First-principles data

Calculations on NiSO₄ (nickel sulphate) (space group Cmcm, orthorhombic) with rVV10 yield a heat of formation of -1.21 eV per atom. As measured, NiSO4 (Cmcm) has a formation enthalpy of -213 kcal/mol (298 K, dissociation pressure).
Calculations on NdTe₂ (neodymium ditelluride) (space group P4/nmm, tetragonal) with rev-vdW-DF2 yield a V/N of 30.5 Å^3/atom. Experiment gives it a volume of 29.30 Å³/atom (diffraction).
With rVV10, we obtain for CTGS (calcium tantalum gallium silicate) a V/N of 12.7 Å^3/atom. Experiment gives it a volume of 12.34 Å³/atom (293 K, diffraction).
With G0W0 from PBE, we obtain for bismuthinite (Bi2S3) (space group Pnma) (on the r2SCAN+rVV10 structure) a calculated electronic band gap of 1.84 eV. In the lab, it shows a band gap of 1.29 eV (powder, diffuse reflectance).
With GGA-PBEsol, we obtain for orthorhombic diarsenic pentoxide a V/N of 12.3 Å^3/atom. As measured, it has a volume of 12.07 Å³/atom (diffraction).
With B3LYP, we obtain for orthorhombic potassium cyanide (space group Pmmn, orthorhombic) a calculated smallest direct gap of 7.59 eV.
With optB86b-vdW, we obtain for AgIO₃ (silver(I) iodate) (space group Pca2₁, orthorhombic) a heat of formation of -0.37 eV per atom. As measured, AgIO3 (Pca21) has a formation enthalpy of -40.9 kcal/mol (298 K).
With revPBE, we obtain for Ba2In2Se5 (space group Pbca) a V/N of 33.7 Å^3/atom. As measured, it has a volume of 30.57 Å³/atom (diffraction).
Calculations on CsErZnTe3 (space group Cmcm) (on the r2SCAN+rVV10 structure) with r2SCAN+rVV10 with independent particles and HSE06's gap, where absorption reaches 1 per μm (remark: 4f levels left out) yield a calculated optical band gap of 2.32 eV. Experimentally, it has a band gap of 2.12 eV (approximate value).
Calculations on galenobismutite (PbBi₂S₄) with SCAN (remark: it relaxed far from the starting structure) yield a V/N of 26.0 Å^3/atom. In the lab, it shows a volume of 25.03 Å³/atom (diffraction).
Calculations on CeSi (cerium monosilicide) (space group Pnma, orthorhombic) with MACE-MPA-0 (a learned potential that was trained on PBE), at its own relaxed structure and not DFT's yield a heat of formation of -0.66 eV per atom.
Calculations on cubic perovskite cesium trichlorostannate with r2SCAN+D4 yield a calculated smallest direct gap of 0.92 eV. Experiment gives it a band gap of 2.83 eV (cubic perovskite, powder, 300 K, UV-visible diffuse reflectance).